First-principles data

Compound	Symmetry	System	observed	Method	Remark	Result
hexagonal gallium phosphide	-	-1.2% [11-20] uniaxial strain	GaP (P63mc): band gap 2.19 eV (nanostructure, film, 10 K, photoluminescence excitation)	GW (G₀W₀@PBEsol)	-	calculated smallest direct gap 2.012 eV
Nb2MnSi6	No. 21	+3% (001) biaxial strain	-	DFT-PBE	-	volume 14 Å³ per atom
SrCaCu2Se4	No. 123	-	-	LAK	-	calculated band gap 0.0 eV
In2GaP3	No. 119	-2% (001) biaxial strain	-	GW (G₀W₀@PBE)	-	calculated smallest direct gap 1.563 eV
AlBN2	No. 189	-	-	r2SCAN+rVV10	-	volume 11 Å³ per atom
B4N3P	No. 8	+0.75% (001) biaxial strain	-	DFT-PBE	-	hole mass (harmonic mean over directions) 0.372 m_e; energy relative to the unstrained cell 1.649 meV/atom; mean in-plane stress, positive in tension 4.695 GPa
In3Mn2CoO9	Cmc21	-	-	PBE+U	-	formation energy -1.9 eV per atom
Hg2SeTe	No. 160	-2% [0001] uniaxial strain	-	PBE+D3	-	volume 32 Å³ per atom
LaYAl2O6	No. 164	-	-	rVV10	-	calculated smallest direct gap 3.646 eV
ScInN2	No. 166	+3% [0001] uniaxial strain	-	DFT-PBE	-	volume 12 Å³ per atom
GeSi5N8	R-3m	at 12 GPa	-	DFT-r2SCAN	doubtful	hole mass (harmonic mean over directions) 1.056 m_e
HgGeSe2	No. 31	+2.4% (001) biaxial strain	-	PET-MAD-S 1.6+D3(BJ) (machine-learned potential)	doubtful: it relaxed to a cell whose proportions differ from the given one's by over 8%	energy relative to the unstrained cell 4.703 meV/atom; mean in-plane stress, positive in tension 1.204 GPa
CoPdSi2	P21	+1% biaxial strain in the (100) plane	-	DFT-PBEsol	-	lattice constant a 4.537 Å; lattice constant b 4.658 Å; lattice constant c 4.650 Å; density 7.489 g/cm³; mean distance to the nearest neighbour 2.382 Å; shortest distance from Si to its first shell of neighbours 2.351 Å
PbSiGe2	No. 160	+2.4% [0001] uniaxial strain	-	LAK	-	density of states within about 0.2 eV of the Fermi level 0.137 states/eV per atom
CsCl-type SiCo	No. 221	-	-	DFT-PBEsol	doubtful	mean Fermi velocity 2.449 10⁵ m/s
GeSi3	No. 156	+0.8% [0001] uniaxial strain	-	DFT-PBE	-	volume 21 Å³ per atom
rock-salt sodium iodide	-	-	band gap 5.9 eV (rock salt, mostly low-temperature values)	GW (G₀W₀@LDA)	-	calculated band gap 5.5 eV
Ga6Te2Se3S	Cm	-	-	PBE+D3	-	calculated smallest direct gap 0.834 eV
niobium(V) oxide	No. 59	-	Nb2O5 (phase not stated): density 4.568 g/cm³ (single crystal, specific gravity, crystals from hydrosulphate fusion)	PBE+D3(BJ)	-	density 4.477 g/cm³; mean distance to the nearest neighbour 1.862 Å; lattice constant a 3.824 Å; lattice constant b 12.97 Å; lattice constant c 3.976 Å; shortest distance from Nb to another atom 1.787 Å
PdCuAuGe	No. 216	under 5 GPa	-	DFT-PBEsol	-	volume 15 Å³ per atom
In4Ga3As7	No. 160	R3m site ordering, fraction of unlike pairs = 29%	-	SevenNet-l3i5 (machine-learned potential)	-	elastic constant C44 21.67 GPa
TiSnSSe3	-	two-dimensional (2D) nanosheet, uniaxial Δa/a0 = -1%, with a the shortest lattice vector	-	DFT (LDA)	-	work function 5.7 eV
Al3P2As	No. 156	+2.25% biaxial (10-10) strain at constant perpendicular cell length	-	DFT-PBEsol	-	energy relative to the unstrained cell 12.39 meV/atom; mean in-plane stress, positive in tension 4.031 GPa
Al3PAsSb	No. 44	-	-	DFT-PBEsol	-	hole mass (harmonic mean over directions) 0.239 m_e; shear modulus (Hill average) 36.41 GPa; Young's modulus (Hill average) 92.90 GPa; Poisson's ratio (Hill average) 0.276; Vickers hardness (empirical estimate) 5.498 GPa
HfZrSeS3O2	-	two-dimensional (2D) nanosheet, both in-plane lattice constants changed by -2%	-	DFT-PBE	-	hole mass (harmonic mean over directions) 0.342 m_e; energy relative to the unstrained cell 7.667 meV/atom; mean in-plane stress, positive in tension -2.764 N/m
Cu2InAlO4	C2/m	+0.5% biaxial strain in the (001) plane	-	DFT-PBEsol	-	electron effective mass 0.52 electron masses
L12 TaIr3	No. 221	-	-	DFT (LDA)	-	density of states within about 0.2 eV of the Fermi level 0.377 states/eV per atom; mean Fermi velocity 6.007 10⁵ m/s
vacancy-ordered double perovskite potassium hexachlorotitanate	-	-	-	DFT-PBE	-	calculated band gap 2.1 eV
B1 magnesium oxide	-	-0.75% [110] uniaxial strain	unstrained MgO (rocksalt, Fm-3m): band gap 7.5 eV (direct)	DFT-HSE06	-	calculated smallest direct gap 6.230 eV
cubic cesium tin bromide	No. 221	-	-	DFT-PBEsol	-	volume 38 Å³ per atom
Sb2O3	Pccn	+0.5% biaxial strain in the (010) plane	-	DFT-PBEsol	-	hole mass (harmonic mean over directions) 0.848 m_e; energy relative to the unstrained cell 0.152 meV/atom; mean in-plane stress, positive in tension 0.384 GPa
W4S3Se5	No. 156	-	-	HSE06@PBE	-	calculated smallest direct gap 1.549 eV